How well do first-principles methods describe BaAu2In2 (Pnma)?

Volume
- measured: 25.51 Å³/atom (293 K, diffraction)
- calculated, r2SCAN: 26.25 Å³/atom